Compound & Symmetry & Case & Functional & Calculated band gap [eV] & experiment \\
\hline
SbSe & Pbcm & - & hybrid DFT (HSE06) & 0.67 & - \\
Ca3AuN & R-3c & - & DFT (r2SCAN) & 0.00 & - \\
Fe4B6O13 & I-42m & - & hybrid DFT (HSE06) & 3.56 & - \\
SnTa2O6 & Cm & - & hybrid DFT (HSE06) & 3.51 & - \\
thallium metaphosphate & Pnma & - & hybrid DFT (HSE06) & 5.20 & - \\
Zn(NH2)F & Pna21 & - & TASK & 5.17 & - \\
In4GeTe5 & I4/m & - & r2SCAN+rVV10 & 0.00 & - \\
OsGaAs & C2/m & - & r2SCAN+rVV10 & 0.00 & - \\
pyrochlore Y2Ge2O7 & Fd-3m & - & hybrid DFT (HSE06) & 5.28 & - \\
GaTeCl & Pbca & - & HSE06+D3 & 3.27 & - \\
AuO & Pbcn & - & DFT (r2SCAN) & 0.18 & - \\
Na4Li2WNiAs4 & I222 & - & hybrid DFT (HSE06) & 0.70 & - \\
Heusler Ni2ZrGa & Fm-3m & - & DFT (r2SCAN) & 0.00 & band gap = 0 eV (a metal, no gap) \\
K2Hf3O6(O2) & Cmcm & - & hybrid DFT (HSE06) & 3.39 & - \\
PtGe2P2 & P21/c & - & hybrid DFT (HSE06) & 0.00 & - \\
BeSiB2S6 & C2 & - & hybrid DFT (HSE06) & 3.05 & - \\
aluminum antimonide & Pm-3n & - & hybrid DFT (HSE06) & 1.28 & AlSb (F-43m): band gap = 1.65 eV (300 K) \\
α-germanium telluride & R3m & - & HSEsol & 0.64 & optical gap = 0.8 eV (crystalline, approximate absorption edge, probably Burstein-shifted above the true gap) \\
ZnGeTeO6 & P42nm & - & G0W0 with spin-orbit coupling & 3.17 & - \\
Na3TaNb2O6 & P63/mmc & - & hybrid DFT (HSE06) & 2.15 & - \\
Pt4Hf3S14 & R-3 & - & r2SCAN+rVV10 & 1.24 & - \\
HfCo5 & P6/mmm & - & DFT (r2SCAN) & 0.00 & - \\
InAl2BiSb2 & I-4m2 & start: r²SCAN & GW (G0W0 from r2SCAN) & 1.02 & - \\
Ga2Se5 & I4/m & - & hybrid DFT (HSE06) & 2.28 & - \\